DFT results

Compound & Symmetry & System & observed & Functional & Remark & Computed band-gap energy [eV] \\
\hline
GaAlSbAs & R3m & (11-20) surface, 6.3 Å film & - & DFT-r2SCAN & - & 0.36 \\
Be$_2$ZnCdO$_4$ & Pm, #6 & - & - & DFT (LDA) & - & 1.56 \\
Si$_4$CGe$_3$(010) surface & Cm, #8 & 7.3 Å thick film & - & r2SCAN+D3(BJ)-ATM & doubtful: so small a gap may close between the k-points & 0.02 \\
δ-gallium(II) selenide & - & 2D sheet, 2-layer stack & GaSe (P63mc): band gap 3.0 eV (film, 2 layers, 77 K, scanning tunnelling spectroscopy) & HSE06@PBE & - & 2.20 \\